Simulation summary

Formula	Symmetry	System	Functional	Remark	Result	lab value
BaPtAl2	R3m	-	HSE06 hybrid DFT	-	near-Fermi-level density of states (DOS, window half-width ≈ 0.2 eV) 0.635 states/eV per atom; Fermi velocity averaged over the Fermi surface 3.892 10⁵ m/s	-
tetragonal Pd2YMg (110) surface	P4/mmm, #123	t_film = 7.1 Å	HSE06 hybrid DFT	-	near-Fermi-level density of states (DOS, window half-width ≈ 0.2 eV) 0.374 states/eV per atom	-
RbKPt2O4	Amm2	-	HSE06 hybrid DFT	-	near-Fermi-level density of states (DOS, window half-width ≈ 0.2 eV) 0.278 states/eV per atom	-
Heusler SnCo2Ti	Fm-3m, #225	-	DFT (PBEsol)	-	near-Fermi-level density of states (DOS, window half-width ≈ 0.2 eV) 0.395 states/eV per atom; Fermi velocity averaged over the Fermi surface 2.808 10⁵ m/s; largest single-site spin moment (m_max) 1.003 μ_B	ordered moment 1.03 μB (for Co, Moment per Co)
CuCaP2	-	(100) surface slab, thickness: approx. 10 Å, indexing: ordered cell, substitution: La for outermost Ca	TASK	-	near-Fermi-level density of states (DOS, window half-width ≈ 0.2 eV) 0.337 states/eV per atom; spin polarization near the Fermi level 11.41 %; largest single-site spin moment (m_max) 0.078 μ_B	-
orthorhombic Ni3La2 (110) surface	Cmce, #64	t_film = 8.8 Å	DFT (PBEsol)	-	near-Fermi-level density of states (DOS, window half-width ≈ 0.2 eV) 0.991 states/eV per atom	-
monoclinic Ag3Au2Pd2 (110) surface	C2/m, #12	t_film = 11.0 Å	r2SCAN meta-GGA	-	near-Fermi-level density of states (DOS, window half-width ≈ 0.2 eV) 0.300 states/eV per atom	-
tetragonal CrNa2KO4	I-42m, #121	-	r2SCAN meta-GGA	doubtful	near-Fermi-level density of states (DOS, window half-width ≈ 0.2 eV) 0.276 states/eV per atom	-
MnCo5Zn2	I4/mmm	(100) surface, 4.0 Å film	DFT (PBEsol)	-	near-Fermi-level density of states (DOS, window half-width ≈ 0.2 eV) 1.021 states/eV per atom; spin polarization near the Fermi level -64.54 %; largest single-site spin moment (m_max) 3.662 μ_B	-
tetragonal Al3PtFe2 (110) surface	P4/mmm, #123	t_film = 8.2 Å	r2SCAN meta-GGA	-	near-Fermi-level density of states (DOS, window half-width ≈ 0.2 eV) 0.546 states/eV per atom; spin polarization near the Fermi level -28.65 %; largest single-site spin moment (m_max) 2.515 μ_B	-
MnPd3Ga2	P4/mmm	(110) surface, 8.9 Å film	DFT (PBEsol)	-	near-Fermi-level density of states (DOS, window half-width ≈ 0.2 eV) 0.509 states/eV per atom; spin polarization near the Fermi level -9.89 %; largest single-site spin moment (m_max) 4.075 μ_B	-
tetragonal InZn3Ca4 (100) surface	I4/mmm, #139	t_film = 7.8 Å	HSE06 hybrid DFT	-	near-Fermi-level density of states (DOS, window half-width ≈ 0.2 eV) 0.675 states/eV per atom	-
YPd6Zn5	Cmmm	(010) surface, 12.3 Å film	DFT (PBEsol)	-	near-Fermi-level density of states (DOS, window half-width ≈ 0.2 eV) 0.429 states/eV per atom	-
tetragonal CoRh (110) surface	I41/amd, #141	t_film = 7.7 Å	r2SCAN meta-GGA	-	near-Fermi-level density of states (DOS, window half-width ≈ 0.2 eV) 0.894 states/eV per atom; spin polarization near the Fermi level -57.86 %; largest single-site spin moment (m_max) 2.291 μ_B	-
trigonal CuCoRhIr (11-20) surface	P3m1, #156	t_film = 4.0 Å	HSE06 hybrid DFT	-	near-Fermi-level density of states (DOS, window half-width ≈ 0.2 eV) 0.289 states/eV per atom; spin polarization near the Fermi level -7.98 %; largest single-site spin moment (m_max) 2.393 μ_B	-
Ca4PtAu	P4/mmm	-	r2SCAN meta-GGA	-	near-Fermi-level density of states (DOS, window half-width ≈ 0.2 eV) 0.418 states/eV per atom	-
orthorhombic Al2GaPdRh2Hf3 (010) surface	Amm2, #38	t_film = 12.4 Å	DFT (PBEsol)	-	near-Fermi-level density of states (DOS, window half-width ≈ 0.2 eV) 0.721 states/eV per atom	-
tetragonal InMg2SrGe (100) surface	I4mm, #107	t_film = 4.5 Å	r2SCAN+SOC	-	near-Fermi-level density of states (DOS, window half-width ≈ 0.2 eV) 0.532 states/eV per atom	-
ScHfAg4	P4/mmm	(101) surface, 13.0 Å film	DFT-LDA	-	near-Fermi-level density of states (DOS, window half-width ≈ 0.2 eV) 0.839 states/eV per atom	-
tetragonal SnPd2Ti	I4/mmm, #139	-	TM	-	near-Fermi-level density of states (DOS, window half-width ≈ 0.2 eV) 0.528 states/eV per atom; Fermi velocity averaged over the Fermi surface 2.923 10⁵ m/s	-
Pd2AgSn	Fm-3m	(110) surface, 4.5 Å film	rev-vdW-DF2	-	near-Fermi-level density of states (DOS, window half-width ≈ 0.2 eV) 0.452 states/eV per atom	-
Al2Ru3W	-	(110) surface slab, ~8 Å thick ({110} of the parent cubic lattice), outermost Al replaced by Ni	HSE06 hybrid DFT	-	near-Fermi-level density of states (DOS, window half-width ≈ 0.2 eV) 0.524 states/eV per atom	-
HfCu2Si2	I4/mmm	-	rev-vdW-DF2	-	near-Fermi-level density of states (DOS, window half-width ≈ 0.2 eV) 0.258 states/eV per atom	-
Nb3Ti3GeSi2	-	(10-10) surface slab, thickness: approx. 12 Å, indexing: ordered cell, substitution: Pb for outermost Si	v2-sregTM	-	near-Fermi-level density of states (DOS, window half-width ≈ 0.2 eV) 0.757 states/eV per atom	-